First-principles data

Ga6Al2As7Sb in Pmm2 / DD-PBE0 / calculated width of the largest electronic gap close to E_F 1.049 eV / calculated E_LUMO − E_HOMO 1.049 eV
AlB2-type zirconium diboride, Ga at the B position, 1 in 16 / r²SCAN / electronic DOS in a window of about ±0.4 eV centered on the Fermi energy 0.106 states/eV per atom
La6Co2Pd in P-31m, (11-20)-oriented surface, 7.0 Å film / HSE12s / E_vac − E_F 2.70 eV
rhombohedral LAO, Ru at the Al position, 25% Ru / WC / calculated width of the largest electronic gap close to E_F 1.805 eV / calculated E_LUMO − E_HOMO 0.000 eV; vs lab value: undoped LaAlO3 (R-3c): band gap = 5.6 eV (single crystal, optical measurement)
Mn2Fe5Co in P-6m2, (11-20) surface, 6.1 Å film / MEAM (force field) / E_surf 2.13 J/m2
Fe3CoNi12 in Amm2 / SevenNet-0 (machine-learned potential) / formation enthalpy -0.02 eV atom⁻¹
MgY2CoO6 in R-3 / r2SCAN+rVV10 / magnetization M 0.10 μB per atom
NbW3Mo6 in P2_1/m / SevenNet-l3i5 (machine-learned potential) / bulk modulus K 260 GPa